MgHgS2 (R-3m), +1% biaxial strain in the (0001) plane
functional: PET-OMAD-S+D3(BJ) (machine-learned potential)
atomic volume: 23.0 A^3/atom

NiZrGe half-Heusler, +3% biaxial strain in the (001) plane
functional: SG4
atomic volume: 17.1 A^3/atom

BeHg2ZnTe4 (Pmm2)
functional: DFT-r2SCAN
atomic volume: 30.2 A^3/atom

trigonal InSiTe$_3$ (P$\bar{3}$1m)
functional: MACE-MPA-0+D3(BJ) (machine-learned potential)
atomic volume: 30.8 A^3/atom

Au3SF2 (Immm), +1.6% uniaxial strain along [100]
functional: vdW-DF3-opt1
atomic volume: 16.8 A^3/atom

monoclinic CuYTeS (Cm)
functional: MS-PBEl
atomic volume: 24.2 A^3/atom

2H-WSe$_2$
functional: r2SCAN+D3(BJ)
atomic volume: 20.5 A^3/atom
experiment: volume 20.26 Å³/atom (diffraction)

TiMo5 (Cmmm)
functional: HSE03
atomic volume: 15.4 A^3/atom